Calculated properties

PBEsol+D3 predicts that hydrogen (space group Pa-3) (at 4 GPa) has a lowest optical phonon at the zone centre (negative if imaginary) of 118.0 cm⁻¹.

PBEsol predicts that AgMgCl3 (space group P-31m) (+1.2% biaxial strain in the (11-20) plane) (remark: without LO-TO splitting) has a highest zone-center phonon frequency of 300 cm-1.

r²SCAN+D3(BJ) gives HP1-silicon(IV) sulfide (+0.8% uniaxial strain along [010]) (remark: without LO-TO splitting) a highest zone-center phonon frequency of 605 cm-1. In experiments on unstrained SiS2 (bulk chain structure of edge-sharing tetrahedra, Ibam), the highest zone-centre phonon is 630 cm⁻¹ (Raman).

PBEsol predicts that Ca3SSe2 (space group P-3m1) has a computed band gap of 1.88 eV.